Experimentally, ZrN (Fm-3m) has a volume of 11.99 Å³/atom (diffraction). We ran CHGNet 0.3.0 (machine-learned potential) on rock-salt ZrN (Fm-3m) and found that its atomic volume is 12.3 A^3/atom.
When In$_{2}$PAs (F-43m) is calculated with DFT (PBEsol), the atomic volume is 26.8 A^3/atom.
Experiment gives AgInO2 (R-3m) a volume of 14.63 Å³/atom (diffraction). When 2H-AgInO$_{2}$ (P6$_{3}$/mmc) is calculated with DFT (PBEsol), the atomic volume is 14.7 A^3/atom.
When RuSn2 (I4/mcm) is measured, the volume is 19.37 Å³/atom (diffraction). We ran PET-OMAD-S (machine-learned potential) on RuSn$_{2}$ (P4$_{2}$/mnm) and found that its atomic volume is 23.2 A^3/atom.
Experiment gives Nb2O5 (C2/c) a volume of 11.91 Å³/atom (diffraction). When Nb$_{2}$O$_{5}$ (Cmmm) is calculated with DFT (PBE), the atomic volume is 14.1 A^3/atom.
We ran DFT (PBE) on Co$_{6}$GeSi$_{2}$ (P-62m) and found that its atomic volume is 11.6 A^3/atom.
When Al₂GaInO₆ (No. 146) ([0001] axis strained uniaxially by +1%) is calculated with r2SCAN meta-GGA, the atomic volume is 9.8 A^3/atom.
We ran PET-MAD-S 1.6 (machine-learned potential) on Li5AgCl6 (P-3m1) and found that its atomic volume is 17.6 A^3/atom.
When In5P4As (I-4m2) (+1.5% biaxial strain in the (001) plane) is calculated with GFN1-xTB (tight binding), the atomic volume is 27.2 A^3/atom.
When Zn2SSe (R3m) (+2.25% uniaxial strain along [1-100]) is calculated with DFT (PBE), the atomic volume is 22.0 A^3/atom.
We ran SevenNet-0 (machine-learned potential) on Mn$_{2}$AuZn (P4/mmm) and found that its atomic volume is 15.8 A^3/atom.
We ran SevenNet-l3i5 (machine-learned potential) on Sc$_{2}$InGaS$_{6}$ (P-3m1) and found that its atomic volume is 22.9 A^3/atom.